Calculated properties

| Formula | Space group | System | Theory | Remark | Result | experiment |
|---|---|---|---|---|---|---|
| Zr2Ir3In2 | R-3m | Pt substituting for Ir (11-fold site), 8.33% Pt | DFT (r2SCAN) | - | unit-cell parameter a 4.609 Å; cell parameter along the c axis 21.88 Å; mean dopant–neighbour distance over the 11 closest atoms 2.916 Å; volumetric strain based on volume per atom 0.423 % | - |
| MgY$_{2}$ZrO$_{6}$ | P2$_{1}$/c | neutral vacancy on the magnesium sublattice ($\mathrm{V_{Mg}}$), 40-atom host supercell, chemical potentials taken from the elemental phases | MACE-MPA-0 (machine-learned potential) | - | E$_{f}$ 7.87 eV | - |
| Mg$_{2}$Sn$_{5}$ | P4/mbm | - | hybrid DFT (HSE06) | - | calculated band gap 0.00 eV | - |
| CaMg$_{6}$Y$_{2}$ | P6/mmm | - | MACE-MPA-0 (machine-learned potential) | without LO-TO splitting | highest optical phonon frequency at Γ 231 cm⁻¹ | - |
| AgCuZn$_{2}$ (11$\bar{2}$0) surface | R$\bar{3}$m | thickness t = 8.2 Å | DFT (r2SCAN) | doubtful: it includes the strain energy of another functional's geometry | E$_{surf}$ 1.12 J/m2 | - |
| Cr$_{3}$Se$_{4}$ | P$\bar{1}$ | neutral vacancy on the selenium sublattice ($\mathrm{V_{Se}}$) (4-fold site), 28-atom simulation cell | DFT (PBEsol) | - | mean radial shift ⟨Δr⟩ of the defect's first neighbours (negative if inward) 0.020 Å; max. displacement of host atoms 0.118 Å | - |
| ordered In$_{0.125}$Ga$_{0.875}$P$_{0.625}$As$_{0.375}$ | Pm | nitrogen dopant on a phosphorus site ($\mathrm{N_{P}}$) (site 1 of 5), substituted fraction x = 1/10 | DFT (PBEsol) | - | substitution energy E$_{sub}$ 1.34 eV | - |
| Hf2NbGe | P4/mmm | (110) surface, 4.9 Å film | DFT (r2SCAN) | - | DOS within ~0.2 eV of E$_{F}$ 1.249 states/eV per atom | - |
| monoclinic ZrO$_{2}$ (110) surface | P2$_{1}$/c | thickness t = 7.3 Å | DFT (PBEsol) | - | VBM depth below vacuum 6.06 eV | - |
| Ca2Ag | - | (10-10) film, about 7 Å thick | DFT (PBEsol) | - | work function Φ 2.79 eV | - |
| ordered NbAs$_{0.125}$P$_{0.875}$ | Amm2 | carbon dopant on a phosphorus site ($\mathrm{C_{P}}$) (site 3 of 5), substituted fraction x = 1/14 | DFT (PBEsol) | - | substitution energy E$_{sub}$ 2.63 eV | - |
| Al$_{4}$Ni | C2/m | - | r²SCAN-L | - | DOS within ~0.4 eV of E$_{F}$ 0.350 states/eV per atom | - |
| BeCdSe2 | Pna21 | (100) surface, 13.5 Å film | HSE12s | - | VBM depth below vacuum 6.45 eV | - |
| FePt3 | I4/mmm | - | MEAM (force field) | - | volume per atom 14.2 Å³ per atom | FePt3 (Pm-3m): volume 14.42 Å³/atom (diffraction) |
| Mg5Au3 | I4/mcm | Zn substituting for Au (next to 10 Mg), 5.56% Zn | DFT (PBEsol) | - | DOS within ~0.4 eV of E$_{F}$ 0.265 states/eV per atom | - |
| Ba6AlIn3O12 | Amm2 | - | DFT (r2SCAN) | - | electron effective mass m* 0.43 m_0 | - |
| Cd3Zn2S2Se3 | R3m | (11-20) surface, 8.2 Å film | HSEsol | - | calculated smallest valence-to-conduction band gap at the same k-point 2.510 eV | - |
| Ag$_{5}$Cu$_{4}$ | Fmm2 | - | SCAN+rVV10 | - | DOS within ~0.2 eV of E$_{F}$ 0.254 states/eV per atom | - |
| ZrTiSnSe$_{6}$ | P3m1 | - | r²SCAN+D3(BJ) | - | unit-cell parameter a 3.728 Å; cell parameter along the c axis 18.39 Å | - |
| V$_{2}$W$_{7}$ (10$\bar{1}$0) surface | P$\bar{3}$m1 | thickness t = 7.6 Å | hybrid DFT (HSE06) | - | DOS within ~0.2 eV of E$_{F}$ 0.529 states/eV per atom | - |
| Ba$_{2}$Au | Fd$\bar{3}$m | - | DFT (PBEsol) | - | volume per atom 47.4 Å³ per atom | - |
| Zr$_{5}$AlPb$_{2}$ | I4/mcm | - | DFT (PBEsol) | without LO-TO splitting | highest optical phonon frequency at Γ 351 cm⁻¹ | - |
| YNiP2 | I-4m2 | (100) surface, 3.8 Å film | DFT (r2SCAN) | - | E$_{surf}$ 1.30 J/m2 | - |
| Ti8Si | I4/mmm | - | PET-OMat-S (machine-learned potential) | without LO-TO splitting | highest optical phonon frequency at Γ 295 cm⁻¹ | - |
| ordered ZrIrSi$_{0.5}$Ge$_{0.5}$ | Pmn2$_{1}$ | - | DFT (r2SCAN) | - | DOS within ~0.4 eV of E$_{F}$ 0.513 states/eV per atom; Hill shear modulus 108.6 GPa; isotropic Young's modulus in the Voigt–Reuss–Hill (VRH) scheme 277.3 GPa; E$_{mix}$ (ref. ZrIrGe and ZrIrSi, both Pnma) 0.272 meV per atom; Poisson's ratio (Hill) 0.276; longitudinal acoustic velocity (polycrystalline average) 5.589 km s⁻¹ | - |
| MgZn$_{2}$F$_{6}$ (10$\bar{1}$0) surface | P$\bar{3}$1m | thickness t = 17.7 Å | vdW-DF3-opt2 | doubtful: it includes the strain energy of another functional's geometry | E$_{surf}$ 0.82 J/m2 | - |
| Pt3TeSe5 | Cm | - | r²SCAN+D3(BJ) | - | volume per atom 21.5 Å³ per atom | - |
| Nb$_{3}$Te$_{4}$ | P6$_{3}$/m | gold dopant on a niobium site ($\mathrm{Au_{Nb}}$), substituted fraction x = 1/12 | rev-vdW-DF2 | - | DOS within ~0.4 eV of E$_{F}$ 0.458 states/eV per atom | - |
| RuNi$_{2}$Cu$_{2}$ | R$\bar{3}$m | - | WC | - | calculated band gap 0.00 eV | - |
| KP | P2$_{1}$2$_{1}$2$_{1}$ | - | PET-OMAD-S (machine-learned potential) | - | volume per atom 27.1 Å³ per atom | volume 27.59 Å³/atom (diffraction) |
| TiSi$_{2}$ | P3$_{2}$12 | bismuth dopant on a silicon site ($\mathrm{Bi_{Si}}$), substituted fraction x = 1/18 | SOGGA | - | DOS within ~0.4 eV of E$_{F}$ 0.388 states/eV per atom | - |
| YZn$_{2}$Ge$_{2}$ (001) surface | Cmcm | thickness t = 6.0 Å | HISS | - | DOS within ~0.2 eV of E$_{F}$ 0.428 states/eV per atom | - |